Calculated properties

compound & symmetry & method & remark & formation enthalpy [eV atom⁻¹] & experiment \\
\hline
tetragonal InAl₂SbAs₂ & No. 119 & LDA & doubtful: it includes the strain energy of another functional's geometry & -0.27 & - \\
tetragonal RbLiO & No. 129 & r²SCAN & doubtful: it includes the strain energy of another functional's geometry & -1.48 & - \\
CaAl2Si2-type BaCd₂As₂ & No. 164 & PBE & - & -0.65 & - \\
trigonal BeZnS₂ & No. 156 & PET-MAD-S 1.6 (machine-learned potential) & - & -1.09 & - \\
cubic GeC₇ & No. 215 & r²SCAN & doubtful: it includes the strain energy of another functional's geometry & 0.72 & - \\
trigonal RuIrAgCu & No. 156 & optB86b-vdW & - & 0.18 & - \\
ScAg2Al & Fm-3m & LDA & - & -0.41 & - \\
trigonal TaVMoP₃ & No. 156 & r²SCAN & - & -0.85 & - \\
α-NaFeO2-type potassium bismuth sulfide & - & optB88-vdW & - & -1.01 & - \\
AgTi3 & I4/mmm & PBE & - & 0.09 & - \\
trigonal HfTi₂N₃ & No. 164 & PBE & - & -1.71 & - \\
tetragonal Hf₃ZrN₄ & No. 123 & PET-OMAD-S (machine-learned potential) & - & -1.95 & - \\
trigonal CaAl₂Ge₂ & No. 164 & r²SCAN & - & -0.48 & - \\
WZ aluminum arsenide & - & r²SCAN & - & -0.63 & AlAs (F-43m): formation enthalpy = -120 kJ/mol (298 K, thermochemical tables) \\
tetragonal ScCu₂Si₂ & No. 139 & LDA & - & -0.57 & - \\
cubic ZrW₃N₄ & No. 221 & PET-OMAD-S (machine-learned potential) & - & -0.41 & - \\
cubic Sn₃Si₅ & No. 215 & LAK & doubtful: it includes the strain energy of another functional's geometry & 0.20 & - \\
tetragonal Na₂CuO₂ & No. 139 & PBE & doubtful: it includes the strain energy of another functional's geometry & -1.07 & - \\
monoclinic BaSr₃N₂Br₂ & No. 6 & PBEsol & - & -1.41 & - \\
tetragonal PbTiS₃ & No. 99 & PBE & doubtful: it includes the strain energy of another functional's geometry & -0.89 & - \\
tetragonal ScAu₂ & No. 139 & PBEsol & - & -0.85 & formation enthalpy = -250.2 kJ/mol (high-temperature direct synthesis calorimetry) \\
cubic RuCu₂Al & No. 216 & r²SCAN & doubtful: it includes the strain energy of another functional's geometry & -0.18 & - \\
hexagonal SrMgGe & No. 187 & PBEsol & - & -0.41 & - \\
trigonal Zr₂HfCN₂ & No. 164 & PBEsol & - & -1.62 & - \\